Computed values

In the lab, NaO (P-62m) shows a volume of 12.48 Å³/atom (diffraction).
Q: What does HSE06 hybrid DFT give for NaO (P-6m2)?
A: The volume is 12.7 Å³ per atom.

Task: estimate the PET-OMat-S (machine-learned potential) result for Al2In2PAsSb2 (Fmm2) (+1% [100] uniaxial strain).
Answer: volume 28.9 Å³ per atom

Task: estimate the rSCAN result for CaMgSeS (Amm2) (-1.2% [010] uniaxial strain).
Answer: volume 23.7 Å³ per atom

Q: What does DFT-LDA give for CsOsF6 (R-3m)?
A: The volume is 16.4 Å³ per atom.

Task: estimate the OFR2 result for Ga2AlAsSb2 (I-4m2).
Answer: volume 21.4 Å³ per atom

Task: estimate the DFT (PBEsol) result for HfRuFeAl (F-43m).
Answer: volume 14.2 Å³ per atom

Q: What does DFT-LDA give for ScPt5S (P4/mmm)?
A: The volume is 15.2 Å³ per atom.

Task: estimate the PET-OMat-S (machine-learned potential) result for Sc2CoIn (P4/mmm).
Answer: volume 18.9 Å³ per atom

Task: estimate the DFT (PBEsol) result for Cu2InGaS4 (I-4).
Answer: volume 19.5 Å³ per atom

Task: estimate the r2SCAN+D3(BJ) result for Ti6WO12 (R-3).
Answer: volume 10.2 Å³ per atom

Q: What does AM05 give for Pt5InGe (P4/mmm)?
A: The volume is 16.0 Å³ per atom.

Task: estimate the PET-OMAD-S (machine-learned potential) result for NbVInC (P-3m1).
Answer: volume 14.3 Å³ per atom

Q: What does MS-PBEl give for Nb2RuCo (P4/mmm)?
A: The volume is 14.8 Å³ per atom.

Task: estimate the SOGGA result for B4NAs3 (Pmm2).
Answer: volume 11.4 Å³ per atom

When unstrained NbNO (P21/c) is measured, the volume is 10.65 Å³/atom (diffraction).
Q: What does OFR2 give for baddeleyite-type NbNO (P21/c) (+0.5% biaxial strain in the (010) plane)?
A: The volume is 10.7 Å³ per atom.

Q: What does DFT-LDA give for Ga2Al3Sb5 (R3m) (4 GPa)?
A: The volume is 26.5 Å³ per atom.

Task: estimate the PET-MAD-S 1.6 (machine-learned potential) result for Co3Si (P63/mmc).
Answer: volume 10.1 Å³ per atom

Task: estimate the r2SCAN meta-GGA result for Cs3RbBr3I (Amm2).
Answer: volume 49.5 Å³ per atom

As measured, unstrained MnCo2Sn (Fm-3m) has a volume of 13.57 Å³/atom (diffraction).
Q: What does HSE06 hybrid DFT give for L21 MnCo2Sn (+3% [110] uniaxial strain) (remark: doubtful)?
A: The volume is 15.3 Å³ per atom.

Task: estimate the r2SCAN+rVV10 result for SnZnS2 (R3m) (-0.75% isotropic strain within the (0001) plane).
Answer: volume 24.0 Å³ per atom

Task: estimate the r2SCAN meta-GGA result for IrSb (P63/mmc) (+2.4% [1-100] uniaxial strain).
Answer: volume 19.7 Å³ per atom

Experiment gives ScAlO3 (Pnma) a volume of 9.30 Å³/atom (283 K, diffraction).
Q: What does r2SCAN meta-GGA give for ScAlO3 (R3c)?
A: The volume is 9.8 Å³ per atom.

Task: estimate the r2SCAN meta-GGA result for In5GaAs2Sb4 (Cm).
Answer: volume 31.8 Å³ per atom

Task: estimate the HSE06 hybrid DFT result for La2CrMoO8 (C2) (+1% [001] uniaxial strain).
Answer: volume 13.6 Å³ per atom